Calculated properties

At the LDA level, a neutral Mg vacancy defect (VMg) (site 1 of 3) in monoclinic Mg5S6Zn (C2/m) (periodic cell with 24 atoms) shows a calculated maximum gap around the Fermi energy of 1.661 eV and a calculated HOMO-LUMO energy gap ΔEHL of 0.000 eV.
According to LDA+U, Zn substituting for Cu in delafossite YCuO2 (R-3m) (1 in 7) has a calculated maximum gap around the Fermi energy of 1.995 eV and a calculated HOMO-LUMO energy gap ΔEHL of 0.000 eV. Experiment gives undoped YCuO2 (phase not stated) an optical gap of 3.5 eV.
At the PBE0@PBE level, a neutral O vacancy defect (VO) (next to 1 Ge and 2 Si) in monoclinic ordered Ge0.5Si0.5O2 (P2_1/c) (periodic cell with 36 atoms) shows a calculated maximum gap around the Fermi energy of 4.721 eV and a calculated HOMO-LUMO energy gap ΔEHL of 4.721 eV.
According to MS2, Al at the Si position (AlSi) in rhombohedral CSi (R3m) (biaxial ε∥ = -1% on (111), doping level 1/16) has a calculated maximum gap around the Fermi energy of 1.575 eV and a calculated HOMO-LUMO energy gap ΔEHL of 0.000 eV. As measured, undoped CSi (4H, P63mc) has a band gap of 3.25 eV (indirect).
At the mBJ level, a neutral Al vacancy defect (VAl) (site 1 of 5) in monoclinic Al5InN6 (Cm) (periodic cell with 36 atoms) shows a calculated maximum gap around the Fermi energy of 1.373 eV and a calculated HOMO-LUMO energy gap ΔEHL of 0.704 eV.
According to PBE, Zn at the Ga position (ZnGa) in rhombohedral AlGaInS6Sc (R3) (1 out of 4) has a calculated maximum gap around the Fermi energy of 1.260 eV and a calculated HOMO-LUMO energy gap ΔEHL of 0.000 eV.
According to PBEsol0, cubic Cs2I6Zr (Fm-3m) has a calculated maximum gap around the Fermi energy of 3.403 eV and a calculated HOMO-LUMO energy gap ΔEHL of 3.403 eV.
According to PBE+D3(BJ), monoclinic As2Te3 (C2/m) has a calculated maximum gap around the Fermi energy of 0.356 eV and a calculated HOMO-LUMO energy gap ΔEHL of 0.356 eV. Experiment gives it a band gap of 1.0 eV (monoclinic, 0 K).
At the BLYP level, F at the O position (FO) in β-NOTa (1 out of 8) shows a calculated maximum gap around the Fermi energy of 1.877 eV and a calculated HOMO-LUMO energy gap ΔEHL of 0.000 eV. Experimentally, undoped NOTa (P21/c) has a band gap of 2.4 eV (powder, metal-loaded photocatalyst).
At the HSE06@PBE level, monoclinic Au7InO4 (C2/m) shows a calculated maximum gap around the Fermi energy of 1.246 eV and a calculated HOMO-LUMO energy gap ΔEHL of 1.246 eV.
At the HSE06 level, neutral interstitial O (O(i)) in monoclinic CuF4Na2 (P2_1/c) (periodic cell with 28 atoms) (remark: doubtful) shows a calculated maximum gap around the Fermi energy of 1.853 eV.
At the PBE0@PBE level, C at the Ge position (CGe) in orthorhombic ordered Si0.5Ge0.5 (Imm2) (biaxial ε∥ = -1.2% on (110), doping level 1/16) shows a calculated maximum gap around the Fermi energy of 1.497 eV and a calculated HOMO-LUMO energy gap ΔEHL of 1.497 eV. As measured, Si0.5Ge0.5 (alloy, amorphous) has an optical gap of 1.45 eV (film, hydrogenated a-Si,Ge:H, about 50 at.% Ge, glow discharge, Tauc plot).
At the r²SCAN level, a neutral Cd vacancy defect (VCd) in tetragonal CdKSb (P4/nmm) (periodic cell with 24 atoms) (remark: doubtful: the moment doesn't fit the electron count, so bands are partly filled on this k-mesh) shows a calculated maximum gap around the Fermi energy of 0.269 eV and a calculated HOMO-LUMO energy gap ΔEHL of 0.000 eV.
At the r²SCAN level, tetragonal ordered GaP0.5Sb0.5 (P-4m2) shows a calculated maximum gap around the Fermi energy of 0.351 eV and a calculated HOMO-LUMO energy gap ΔEHL of 0.351 eV.
According to HSE06, calcite-type CCdO3 has a calculated maximum gap around the Fermi energy of 4.723 eV and a calculated HOMO-LUMO energy gap ΔEHL of 4.723 eV.
At the PBE+D3 level, Mg at the Ga position (MgGa) in β-AlGaO3 (25% Mg substitution) shows a calculated maximum gap around the Fermi energy of 3.002 eV and a calculated HOMO-LUMO energy gap ΔEHL of 0.000 eV. In experiments on AlGaO3 (alloy, R-3c), the band gap is 6.45 eV (film, XPS energy-loss onset).
At the HSE06@PBE level, N at the O position (NO) (site 3 of 3) in monoclinic HfO8Sn3 (C2/m) (12.5% N substitution) shows a calculated maximum gap around the Fermi energy of 2.869 eV, a calculated HOMO-LUMO energy gap ΔEHL of 2.869 eV, a total spin moment ms of the cell of 1 μB and a largest on-site spin moment of 0.314 μB.
At the WC level, a neutral P interstitial in SrLa2P2Cl2 (Cc) (28-atom cell) shows a calculated maximum gap around the Fermi energy of 0.503 eV and a calculated HOMO-LUMO energy gap ΔEHL of 0.000 eV.
According to HSE06, a neutral O vacancy defect (VO) (2-fold site) in rhombohedral BiCrO3 (R32) (periodic cell with 30 atoms) has a calculated maximum gap around the Fermi energy of 0.953 eV, a calculated HOMO-LUMO energy gap ΔEHL of 0.953 eV, a total spin moment ms of the cell of 18 μB and a largest on-site spin moment of 2.986 μB. Experiment gives undoped BiCrO3 (monoclinic distorted perovskite, C2/c) a band gap of 1.4 eV (powder, soft X-ray emission and absorption).
At the HSE06 level, cubic MoNa2O4 (Fd-3m) shows a calculated maximum gap around the Fermi energy of 5.982 eV and a calculated HOMO-LUMO energy gap ΔEHL of 5.982 eV. In the lab, it shows an optical gap of 4.57 eV (absorption edge from [F(R)hv]^2 plot, UV-Vis diffuse reflectance).
According to PBE0@PBE, monoclinic ordered W0.8Mo0.2SSe (Cm) (remark: doubtful: the step to a band edge, which was taken from another method's bands, may not hold here) has a calculated maximum gap around the Fermi energy of 2.003 eV and a calculated HOMO-LUMO energy gap ΔEHL of 2.003 eV.
At the PBEsol+U level, V substituting for Mo in a sheet of MoSe2 (25% V) shows a calculated maximum gap around the Fermi energy of 0.826 eV and a calculated HOMO-LUMO energy gap ΔEHL of 0.094 eV.
At the RPBE level, F at the O position (FO) (3-fold site) in orthorhombic O2Ti (Pnma) (6.25% F substitution) shows a calculated maximum gap around the Fermi energy of 2.894 eV and a calculated HOMO-LUMO energy gap ΔEHL of 0.000 eV. Experimentally, undoped O2Ti (phase not stated) has a band gap of 3.2 eV (pure).
At the HSE06@PBE level, orthorhombic Al2Ga5Sb7 (Imm2) shows a calculated maximum gap around the Fermi energy of 0.962 eV and a calculated HOMO-LUMO energy gap ΔEHL of 0.962 eV.
According to LDA, a neutral O vacancy defect (VO) (next to 5 Mg and 1 Zn) in monoclinic CdMg4O6Zn (Pm) (periodic cell with 24 atoms) has a calculated maximum gap around the Fermi energy of 1.425 eV and a calculated HOMO-LUMO energy gap ΔEHL of 1.425 eV.
According to HSE06+D3(BJ)-ATM, a neutral Nb interstitial (Nb(i)) in monoclinic NbO5Ta (P2_1/m) (periodic cell with 28 atoms) has a calculated maximum gap around the Fermi energy of 2.286 eV, a calculated HOMO-LUMO energy gap ΔEHL of 0.175 eV, a total spin moment ms of the cell of 1 μB and a largest on-site spin moment of 0.570 μB.
According to GFN1-xTB (tight binding), Ta at the Mo position (TaMo) in 3R-MoS2 (1 out of 12) (remark: doubtful: it relaxed to a cell whose proportions differ from the given one's by over 8%) has a calculated maximum gap around the Fermi energy of 1.063 eV and a calculated HOMO-LUMO energy gap ΔEHL of 0.000 eV.
According to PBE0, Mn at the Al position (MnAl) (site 2 of 2) in trigonal ordered Ga0.5Al0.5N (P3m1) (doped with 12.5% manganese and biaxially strained by +2% in the (0001) plane) (remark: doubtful) has a calculated maximum gap around the Fermi energy of 2.147 eV.
According to PBEsol, trigonal ordered WS0.5Se0.5Te (P3m1) has a calculated maximum gap around the Fermi energy of 0.430 eV and a calculated HOMO-LUMO energy gap ΔEHL of 0.430 eV.
At the PW91 level, a neutral Cs interstitial (Cs(i)) in monoclinic BiCs (P2_1/c) (periodic cell with 32 atoms) shows a calculated maximum gap around the Fermi energy of 0.325 eV and a calculated HOMO-LUMO energy gap ΔEHL of 0.000 eV.
At the PBE+D3(BJ) level, a neutral In-on-Al antisite defect (InAl) in hexagonal AlInO3 (P6_3/mmc) (periodic cell with 30 atoms) shows a calculated maximum gap around the Fermi energy of 2.276 eV and a calculated HOMO-LUMO energy gap ΔEHL of 2.276 eV.
According to HSE06+D3(BJ), Cl at the O position (ClO) (site 3 of 4) in monoclinic ordered Zr0.25Hf0.75O2 (P2/m) (1 out of 16) (remark: doubtful) has a calculated maximum gap around the Fermi energy of 3.329 eV and a total spin moment ms of the cell of 1 μB.